Calculated properties

| Formula | Space group | Functional | Average volume per atom [Å3/atom] | lab value |
|---|---|---|---|---|
| Rb2ZrF6 | P-3m1 | DFT (r2SCAN) | 17 | volume = 17.60 Å³/atom (diffraction) |